Benchmark for Mn5Si2 (P41212)

### Density
| source | value | notes |
|---|---|---|
| DFT (r2SCAN) | 6.14 g/cm³ | calculated |
| experiment | 6.353 g/cm³ | low-temperature, Mn5Si2 type |

### Volume
| source | value | notes |
|---|---|---|
| DFT (r2SCAN) | 12.79 Å³/atom | calculated |
| experiment | 12.35 Å³/atom | diffraction |